Computed values

optB88-vdW gives NbWS2Te2 (P3m1) (+2.4% uniaxial strain along [1-100]) a DOS near E<sub>F</sub> (about ±0.2 eV) of 0.647 states/eV per atom.
r2SCAN meta-GGA gives zinc-blende cadmium selenide (at 8 GPa) an atomic volume of 26 Å^3/atom. Experiment gives CdSe (P63mc) at ambient pressure a volume of 28.05 Å³/atom (diffraction).
PET-OMAD-S (machine-learned potential) predicts that calcium disilicide (P6/mmm, No. 191) (with the lattice vectors of BaSi<sub>2</sub>) has a second-order elastic constant C<sub>11</sub> of 15.57 GPa, a second-order elastic constant C<sub>12</sub> of 93.43 GPa, a second-order elastic constant C<sub>13</sub> of -0.09 GPa, a second-order elastic constant C<sub>33</sub> of 27.11 GPa and a second-order elastic constant C<sub>44</sub> of 3.29 GPa.
PET-MAD-S 1.6 (machine-learned potential) gives Cu<sub>6</sub>SnGe (Pmm2, No. 25) (-0.8% [010] uniaxial strain) an atomic volume of 13 Å^3/atom.
DFT-LDA predicts that ReCl6 (R-3) (at 6 GPa) has a net magnetic moment μ of 0.0 μB/atom.
MACE-MPA-0 (machine-learned potential) gives silicon dioxide (C2/c, No. 15) an atomic volume of 16 Å^3/atom. In the lab, it shows a volume of 17.22 Å³/atom (diffraction).
MEAM (force field) predicts that Co<sub>7</sub>Ni (Pmm2, No. 25) (biaxial ε<sub>∥</sub> = +1.5%, (001) plane) has an E(ε) − E(0) of 5.220 meV atom⁻¹ and a mean biaxial stress (tension positive) of 4.945 GPa.
PET-OMat-S (machine-learned potential) gives HfTiZr<sub>2</sub>O<sub>8</sub> (I-42m, No. 121) an atomic volume of 11 Å^3/atom.